[DFT-HSE06] orthorhombic Sr2SnSe5 (P21212, No. 18): atomic volume = 28 A^3/atom; vs experiment: volume 26.77 Å³/atom (293 K, diffraction)
[optB86b-vdW] orthorhombic KIn(TeO3)2 (Pnma, No. 62): lattice constant a = 13.223 Å, length of lattice vector b = 5.905 Å, c lattice constant = 8.142 Å; vs experiment: a = 13.304, b = 5.834, c = 8.251 Å (298 K, diffraction, on the paper's own axes)
[DFT (LDA)] Ba2CuTeO6 (C2/m) (remark: without LO-TO splitting): highest phonon wavenumber at q = 0 (without LO–TO splitting) = 670 cm-1
[AM05] Fe2P-type Pd2Ge: atomic volume = 15 A^3/atom
[SCAN] tausonite (SrTiO3): rigidity modulus μ of the isotropic aggregate = 124 GPa, polycrystalline elastic modulus E = 307 GPa, ν_iso = 0.237, elastic stiffness constant C11 = 360 GPa, elastic stiffness constant C12 = 111 GPa, elastic stiffness constant C13 = 111 GPa; vs experiment: shear modulus 116.8 GPa, Young's modulus 267 GPa, Poisson's ratio 0.23, C11 318.1 GPa (single crystal, 293 K, ultrasonic), C12 100.64 GPa (cubic, single crystal, 298 K)
[PBE+D3] cubic SrB6 (Pm-3m, No. 221): theoretical energy gap = 0.0 eV; vs experiment: band gap 1.0 eV (cubic hexaboride (CaB6 type), 20 K, ARPES)
[DFT-HSE06] NiCr2O4 (Fd-3m): Ni spin magnetic moment m_s = 1.68 μ_B, Cr spin magnetic moment m_s = 2.44 μ_B; vs experiment: NiCr2O4 (Fddd): ordered moment 1.83 μB (for Ni, 2 K, neutron powder diffraction), ordered moment 1.49 μB (for Cr, 2 K, neutron powder diffraction)
[B3LYP] covellite CuS: net magnetic moment μ = 0.0 μB/atom